First-principles data

* Mg2ScCu in No. 139: DFT (PBEsol) volume 19.2 Å³/atom
* TiPdGe in No. 216, +1.5% biaxial strain in the (110) plane: r2SCAN meta-GGA volume 17.6 Å³/atom [experiment: unstrained TiPdGe (P-62m): volume 15.52 Å³/atom (293 K, diffraction)]
* CdPb2HgS3Se in Pm: r2SCAN meta-GGA volume 30.6 Å³/atom
* Hg3S2Se in No. 160: DFT (PBEsol) volume 26.5 Å³/atom
* IrPdCuAl in No. 216, +0.5% uniaxial strain along [110]: HSE06 hybrid DFT volume 13.3 Å³/atom
* CaMn2Si2N in No. 139: HSE06 hybrid DFT (remark: not the ground state; doubtful) volume 16.1 Å³/atom
* ordered CdSe0.4Te0.6 in No. 160: DFT (PBEsol) volume 31.7 Å³/atom
* YScInN3 in No. 156: DFT (PBEsol) volume 12.7 Å³/atom